Simulation summary

As₄Ge₃ (space group P6₃/m) | PBE | density of states within about 0.4 eV of the Fermi level: 0.290 states/eV per atom
rocksalt SSn (space group Fm3̄m) | PBEsol | energy relative to the Cmcm structure: 27.88 meV/atom
D022-Ga₃Ti | PBEsol (remark: without LO-TO splitting) | highest zone-center phonon: 273 cm⁻¹
Pd (space group Fm-3m) | r2SCAN | volume: 14.9 Å³ per atom; vs experiment: volume = 14.71 Å³/atom (diffraction)